With SevenNet-0 (machine-learned potential), we obtain for H$_6$IrNaPb (F-43m, #216) a volume of 11 Å³/atom.
With PET-MAD-S 1.6 (machine-learned potential), we obtain for Ge$_4$LaSr (I-4m2, #119) a volume of 24 Å³/atom.
With r2SCAN+rVV10, we obtain for GeTi$_2$ (P4/nmm, #129) a volume of 16 Å³/atom.
Calculations on Cu$_5$Pd (Cmmm, #65) with HISS yield a volume of 13 Å³/atom.
With DFT-PBEsol, we obtain for Co$_4$MnTi$_3$ (Im-3m, #229) a volume of 12 Å³/atom.
Calculations on YMgB4 (P6/mmm) (2 + 2 superlattice) with r2SCAN+SOC yield a volume of 11 Å³/atom.
With DFT-PBEsol, we obtain for WTaN2 (P3m1) a volume of 12 Å³/atom.
Calculations on HgMg$_2$Se$_5$Zn$_2$ (R3m, #160) with DFT (r2SCAN) yield a volume of 25 Å³/atom.
Calculations on Y2SH4 (R-3m) with TM yield a volume of 12 Å³/atom.
With DFT (LDA), we obtain for sodium monoxide (Na$_2$O) (P4$_2$/mnm, #136) a volume of 16 Å³/atom. Experiment gives Na2O (Fm-3m) a volume of 14.25 Å³/atom (diffraction).
Calculations on SrZn$_2$ (P4/nmm, #129) with DFT (LDA) yield a volume of 22 Å³/atom. As measured, SrZn2 (Imma) has a volume of 24.28 Å³/atom (diffraction).
Calculations on Cd$_3$MnSe$_4$ (R3m, #160) with DFT (r2SCAN) (remark: not the ground state) yield a volume of 28 Å³/atom.
With DFT-PBEsol, we obtain for ilmenite cadmium metastannate (under uniaxial strain of -0.75% in the [11-20] direction) a volume of 13 Å³/atom.
With EAM (force field), we obtain for Ti2Al (P-62m) a volume of 18 Å³/atom.
Calculations on BiGaO$_2$S (P4mm, #99) with DFT (LDA) yield a volume of 16 Å³/atom.
Calculations on Au$_4$Ba$_2$Cd$_2$CuZn (C222, #21) with hybrid DFT (HSE06) yield a volume of 25 Å³/atom.
With N12, we obtain for IrRu$_2$Ti$_3$ (P4/mmm, #123) a volume of 14 Å³/atom.
Calculations on Ba$_2$O$_6$SrW (C2/m, #12) with AM05 yield a volume of 16 Å³/atom.
Calculations on LaAuZnAl2 (I-4m2) with SOGGA yield a volume of 20 Å³/atom.
Calculations on CaSiSnZn$_2$ (I-4m2, #119) with DFT-PBEsol yield a volume of 20 Å³/atom.
With DFT-PBEsol, we obtain for GaIn$_4$P$_3$Sb$_2$ (R3m, #160) (at a pressure of 4 GPa) a volume of 26 Å³/atom.
With DFT-PBEsol, we obtain for CoMn$_3$Ni$_4$ (P4/mmm, #123) (under uniaxial strain of +1.6% in the [110] direction) (remark: not the ground state) a volume of 11 Å³/atom.
With optB88-vdW, we obtain for CsRbSbF5 (Amm2) (+0.8% biaxial strain in the (100) plane) a volume of 21 Å³/atom.
With DFT-PBEsol, we obtain for InLuSe$_2$ (R3m, #160) a volume of 26 Å³/atom.
With MACE-MPA-0 (machine-learned potential), we obtain for AlO$_7$ScSi$_2$ (C2, #5) a volume of 11 Å³/atom.
Calculations on YTiCu2 (P4/mmm) with DFT (r2SCAN) yield a volume of 17 Å³/atom.
Calculations on LaO$_2$Y (R-3m, #166) (at a pressure of 3 GPa) with DFT-PBEsol yield a volume of 20 Å³/atom.
Calculations on Al$_2$MoNi (Fm-3m, #225) (+1% (001) biaxial strain) with EAM (force field) yield a volume of 15 Å³/atom.
With AM05, we obtain for CN$_2$Ti$_6$Zr$_3$ (C2/m, #12) a volume of 15 Å³/atom.
Calculations on Ir$_2$RhV (P4/mmm, #123) (+1% (110) biaxial strain) with hybrid DFT (HSE06) yield a volume of 14 Å³/atom.
With DFT (r2SCAN), we obtain for Hg$_2$S$_3$SeZn$_2$ (P1, #1) a volume of 23 Å³/atom.
With DFT (r2SCAN), we obtain for ordered MgSe$_{0.25}$Te$_{0.75}$ (I-42m, #121) a volume of 32 Å³/atom.